Calculations on B2 MgSc (space group Pm-3m) with PBEsol yield a c44 of 56.61 GPa and a Poisson's ratio ν_H in the Hill approximation of 0.256. Calculations on niobium iron antimonide (space group F-43m) with PBEsol yield a c44 of 71.03 GPa, a Poisson's ratio ν_H in the Hill approximation of 0.295, a longitudinal sound speed in the polycrystalline material of 5.843 km/s, an aggregate shear-wave velocity V_S of 3.148 km/s and an elastic-constant Debye temperature T_D of 406.8 K. When NbFeSb (F-43m) is measured, the Debye temperature is 375 K (polycrystal, calorimetric, C/T vs T² fit below 11 K). With PET-OMat-S (machine-learned potential), we obtain for CoPtCu (space group P3m1) a c44 of 61.41 GPa, a Poisson's ratio ν_H in the Hill approximation of 0.311, a longitudinal sound speed in the polycrystalline material of 4.675 km/s, an aggregate shear-wave velocity V_S of 2.447 km/s and an elastic-constant Debye temperature T_D of 345.6 K. With Stillinger-Weber (force field), we obtain for Cd7S5Se2 (space group R3m) a c44 of 35.56 GPa, a Poisson's ratio ν_H in the Hill approximation of 0.233, a longitudinal sound speed in the polycrystalline material of 4.632 km/s, an aggregate shear-wave velocity V_S of 2.732 km/s and an elastic-constant Debye temperature T_D of 305.7 K. With PBE, we obtain for AsCd2Cl (space group P3m1) (remark: doubtful) a c44 of 5.36 GPa, a Poisson's ratio ν_H in the Hill approximation of 0.428, a longitudinal sound speed in the polycrystalline material of 2.588 km/s, an aggregate shear-wave velocity V_S of 0.921 km/s and an elastic-constant Debye temperature T_D of 99.01 K. Calculations on Co8Mg3Pd (space group P-4m2) with EAM (force field) yield a c44 of 57.04 GPa. With PET-MAD-S 1.6 (machine-learned potential), we obtain for BGa3In2Sb6 (space group P3m1) a c44 of 24.14 GPa, a Poisson's ratio ν_H in the Hill approximation of 0.271, a calculated Vickers hardness (empirical relation) of 4.000 GPa, a longitudinal sound speed in the polycrystalline material of 3.868 km/s, an aggregate shear-wave velocity V_S of 2.169 km/s and an elastic-constant Debye temperature T_D of 233.9 K. Calculations on Ag4Te3 (space group R-3m) with PET-OMat-S (machine-learned potential) yield a c44 of 19.70 GPa. With PBEsol, we obtain for AlCoZn (space group F-43m) a c44 of 30.46 GPa, a Poisson's ratio ν_H in the Hill approximation of 0.371, a longitudinal sound speed in the polycrystalline material of 5.345 km/s, an aggregate shear-wave velocity V_S of 2.419 km/s and an elastic-constant Debye temperature T_D of 333.6 K. With PET-MAD-S 1.6 (machine-learned potential), we obtain for AgBaIn2Ir (space group I4mm) a c44 of 26.87 GPa, a Poisson's ratio ν_H in the Hill approximation of 0.342, a longitudinal sound speed in the polycrystalline material of 3.159 km/s, an aggregate shear-wave velocity V_S of 1.549 km/s and an elastic-constant Debye temperature T_D of 176.9 K. Calculations on In2N7Sc5 (space group R-3m) with PET-OMat-S (machine-learned potential) yield a c44 of 109.8 GPa, a Poisson's ratio ν_H in the Hill approximation of 0.225, a longitudinal sound speed in the polycrystalline material of 8.016 km/s, an aggregate shear-wave velocity V_S of 4.776 km/s and an elastic-constant Debye temperature T_D of 688.5 K. Calculations on KO6Ru2Sc (space group P4/mmm) with MACE-MPA-0 (machine-learned potential) yield a c44 of 2.19 GPa and a Poisson's ratio ν_H in the Hill approximation of 0.446.